With DFT-r2SCAN, we obtain for monoclinic Ca₆NPt₂ (P2₁/c, no. 14) a volume of 25.7 Å³ per atom.
With DFT-r2SCAN, we obtain for tetragonal Ga₂Ir₃Nb (P4/mmm, no. 123) a volume of 14.5 Å³ per atom.
With DFT-r2SCAN, we obtain for rhombohedral Ca₂CdO₆Os (R3, no. 146) a volume of 13.0 Å³ per atom.
With DFT-r2SCAN, we obtain for hexagonal Al₃NiY₈ (P6₃mc, no. 186) a volume of 26.1 Å³ per atom.
With r2SCAN+rVV10, we obtain for monoclinic PdSrTe₃Zr (P2₁/m, no. 11) a volume of 27.7 Å³ per atom.
With DFT-r2SCAN, we obtain for orthorhombic B₁₀BePa₂ (Pbam, no. 55) a volume of 9.4 Å³ per atom.
Calculations on tetragonal CuO₄PdSr₂ (P4/mmm, no. 123) with r2SCAN+U yield a volume of 13.6 Å³ per atom.
With DFT-r2SCAN, we obtain for orthorhombic N₂PdPtSr₂ (Pmmm, no. 47) a volume of 18.8 Å³ per atom.
Calculations on trigonal BaIn₂LaSn₂ (P3̄m1, no. 164) with DFT-r2SCAN yield a volume of 33.1 Å³ per atom.
With r2SCAN+U, we obtain for monoclinic F₄LiV (P2₁/c, no. 14) a volume of 10.8 Å³ per atom.
Calculations on tetragonal CaCu₂Si₂ (I4/mmm, no. 139) with DFT-r2SCAN yield a volume of 16.1 Å³ per atom. Experiment gives it a volume of 16.32 Å³/atom (diffraction).
With DFT-r2SCAN, we obtain for orthorhombic Mg₂Rh (Pnma, no. 62) a volume of 16.4 Å³ per atom.
With r2SCAN+rVV10, we obtain for orthorhombic AgBiRb₂ (Cmcm, no. 63) a volume of 38.4 Å³ per atom.
With r2SCAN+U+rVV10, we obtain for triclinic CFeO₅ (P1, no. 1) a volume of 10.7 Å³ per atom.
With r2SCAN+rVV10, we obtain for tetragonal H₁₄N₆Na₂Ni (I4/m, no. 87) a volume of 8.6 Å³ per atom.
Calculations on monoclinic KSe₄SiY (P2₁, no. 4) with r2SCAN+rVV10 yield a volume of 27.4 Å³ per atom.
With DFT-r2SCAN, we obtain for rhombohedral LaNi₉Y₂ (R3̄m, no. 166) a volume of 14.5 Å³ per atom.
With DFT-r2SCAN, we obtain for Ag3BeF5 (I4/mcm) a volume of 12.5 Å³ per atom.
With DFT-r2SCAN, we obtain for monoclinic Cl₄IrSc₄ (C2/c, no. 15) a volume of 22.0 Å³ per atom.
Calculations on orthorhombic Ca₃MgSr₂ (Cmmm, no. 65) with DFT-r2SCAN yield a volume of 43.3 Å³ per atom.
With DFT-r2SCAN, we obtain for tetragonal TiV₄W₅ (P4/mmm, no. 123) a volume of 14.7 Å³ per atom.
Calculations on triclinic C₁₀H₁₈O₃ (P1̄, no. 2) with r2SCAN+rVV10 yield a volume of 7.7 Å³ per atom.
Calculations on trigonal Br₉Cs₃MgTl₂ (P3̄m1, no. 164) with r2SCAN+rVV10 yield a volume of 35.3 Å³ per atom.
Calculations on tetragonal CoRh₃Y₄ (P4/mmm, no. 123) with DFT-r2SCAN yield a volume of 19.9 Å³ per atom.
With DFT-r2SCAN, we obtain for trigonal CuPd₂Sc₃ (P3̄m1, no. 164) a volume of 17.6 Å³ per atom.
Calculations on K2HfTeSe2 (Cmcm) with r2SCAN+rVV10 yield a volume of 32.8 Å³ per atom.
With DFT-r2SCAN, we obtain for tetragonal NiSnZn (P4/nmm, no. 129) a volume of 16.4 Å³ per atom.
With DFT-r2SCAN, we obtain for NaTmP2O7 (C2) a volume of 12.7 Å³ per atom.
With r2SCAN+U, we obtain for MgFeCrO4 (P4122) a volume of 10.3 Å³ per atom.
Calculations on BaIn2PaCl8 (Pmmm) with r2SCAN+rVV10 yield a volume of 30.1 Å³ per atom.
Calculations on monoclinic NPtV₃ (C2/m, no. 12) with DFT-r2SCAN yield a volume of 11.9 Å³ per atom.
With r2SCAN+rVV10, we obtain for monoclinic GdI₆Na₃ (C2, no. 5) a volume of 37.7 Å³ per atom.